We ran an optimally tuned hybrid (PBE-based, with a spin-orbit correction) on Ba1 O6 Pa2 (P-3m1, trigonal) and found that its computed difference between the minimum direct gap and the fundamental gap with the optimally tuned hybrid functional is 0.13 eV.
As measured, CsNiF3 (P63/mmc) has a volume of 17.60 Å³/atom (diffraction). When hexagonal CsNiF3 (P63/mmc, hexagonal) (compare: structure) is calculated with RPBE, the RPBE equilibrium volume is 20.62 Å^3/atom, the E_form (GGA-RPBE) is -2.114 eV/atom and the highest RPBE on-site magnetic moment is 1.65 μB.
When CsFeO2 (Pca21) is calculated with r2SCAN+U, the formation energy per atom is -1.8 eV/atom.
We ran HSE06 on TlSbO3 (Fd-3m) and found that its computed Eg is 0.7 eV.